DFT results

triclinic C₈H₆N₂O₂S₄ [P1̄] (pressure: 1.5 GPa) was studied in HSE06+D3(BJ), where its volume per atom equals 11.2 Å³ per atom. Experimentally, C8H6N2O2S4 (P-1) at ambient pressure has a volume of 12.81 Å³/atom (298 K, diffraction). trigonal RuMo₄Ni [P3m1] (pressure: 2.5 GPa) was studied in PBEsol, where its volume per atom equals 14.3 Å³ per atom. Within r2SCAN, rhombohedral Cd₆S₅Te [R3] (uniaxial strain ∥ [11̄00]: +1%) is found to have a volume per atom of 27.0 Å³ per atom. monoclinic TiNi₂Al₅ [Cm] was studied in SevenNet-l3i5 (machine-learned potential), where its volume per atom equals 14.1 Å³ per atom. rhombohedral Sc₃Zr₂N₄ [R3̄m] was studied in PET-OMAD-S (machine-learned potential), where its volume per atom equals 12.8 Å³ per atom. Within r2SCAN, orthorhombic LaTaN₂O [Fmmm] (under biaxial strain of +0.75% in the (001) plane) is found to have a volume per atom of 13.3 Å³ per atom. Within r2SCAN, monoclinic SbP [C2/m] (pressure: 1 GPa) is found to have a volume per atom of 26.9 Å³ per atom. triclinic Mg₂Cd₂ZnS₅ [P1] was studied in PET-OMAD-S+D3(BJ) (machine-learned potential), where its volume per atom equals 22.0 Å³ per atom. Within r2SCAN, LiNbO3-type ZnGeO₃ is found to have a volume per atom of 9.5 Å³ per atom. monoclinic Mg₂Pd₅Ag₃Au₂ [Cm] (pressure: 7.5 GPa) was studied in WC, where its volume per atom equals 15.1 Å³ per atom. Within r2SCAN, rhombohedral InAl₆P₆Sb [R3m] is found to have a volume per atom of 22.4 Å³ per atom. trigonal Fe₂Pt [P3̄m1] was studied in r2SCAN, where its volume per atom equals 13.4 Å³ per atom. orthorhombic Mn₂PdAu₃ [Cmmm] was studied in PBEsol, where its volume per atom equals 15.5 Å³ per atom. Within MACE-MPA-0+D3(BJ) (machine-learned potential), orthorhombic KAlO₂ (under biaxial strain of -1.6% in the (001) plane) is found to have a volume per atom of 14.2 Å³ per atom. As measured, unstrained KAlO2 (Pbca) has a volume of 14.35 Å³/atom (300 K, diffraction). monoclinic SrLuF₅ [C2/c] was studied in r2SCAN, where its volume per atom equals 13.3 Å³ per atom. Within BEEF-vdW, Hf2CS MAX phase [P63/mmc] (-2% biaxial strain in the (0001) plane) is found to have a volume per atom of 14.6 Å³ per atom. tetragonal LaMnGe [P4/nmm] (uniaxial strain ∥ [001]: +2%) was studied in r2SCAN (remark: doubtful: it relaxed to a cell whose proportions differ from the given one's by over 8%), where its volume per atom equals 23.3 Å³ per atom. Ni2GeSi [Pmc21] was studied in r2SCAN, where its volume per atom equals 12.6 Å³ per atom. Within SevenNet-0+D3(BJ) (machine-learned potential), trigonal Ba₂CaTe₃ [P3̄m1] is found to have a volume per atom of 38.1 Å³ per atom. rhombohedral Ti₃Te₄ [R3̄] (under biaxial strain of -2% in the (0001) plane) was studied in HISS+SOC, where its volume per atom equals 27.4 Å³ per atom. Within LDA, orthorhombic SiSe₂ (remark: doubtful: it relaxed to a cell whose proportions differ from the given one's by over 8%) is found to have a volume per atom of 25.7 Å³ per atom. In experiments on it, the volume is 28.28 Å³/atom (diffraction). V3Pd7 [C2/m] (spins ferromagnetic) was studied in r2SCAN, where its volume per atom equals 14.6 Å³ per atom. rhombohedral HgMg₃S₄ [R3m] was studied in r2SCAN, where its volume per atom equals 23.4 Å³ per atom. Within rVV10, triclinic C₂₀H₁₀N₄O₂ [P1̄] is found to have a volume per atom of 9.9 Å³ per atom. Experiment gives it a volume of 10.30 Å³/atom (296 K, diffraction). Within PBEsol, cubic Ca₂Ta₂O₇ [Fd3̄m] (uniaxial strain ∥ [111]: -0.8%) is found to have a volume per atom of 12.8 Å³ per atom. Experimentally, unstrained Ca2Ta2O7 (Fd-3m) has a volume of 12.67 Å³/atom (diffraction). Within rev-vdW-DF2, trigonal NbW₃SSe₇ [P3m1] is found to have a volume per atom of 20.5 Å³ per atom. Within PBEsol, orthorhombic W₃Mo₄ [Fmm2] (pressure: 6 GPa) is found to have a volume per atom of 15.2 Å³ per atom. tetragonal Hg₂Zn₃Te₅ [I4̄m2] (under biaxial strain of +1.5% in the (001) plane) was studied in SevenNet-l3i5 (machine-learned potential), where its volume per atom equals 32.6 Å³ per atom. Within r2SCAN, scheelite-type BaWO4 [I41/a] (-1.5% biaxial strain in the (001) plane) is found to have a volume per atom of 16.6 Å³ per atom. trigonal MgGeZnSe₃ [P3m1] (pressure: 1 GPa) was studied in SCAN+rVV10, where its volume per atom equals 20.1 Å³ per atom. tetragonal Ti₅CuNi₂ [I4/mmm] was studied in r2SCAN+rVV10, where its volume per atom equals 14.1 Å³ per atom. Within AM05, monoclinic BaGeAs₂O₈ [C2/m] is found to have a volume per atom of 14.0 Å³ per atom.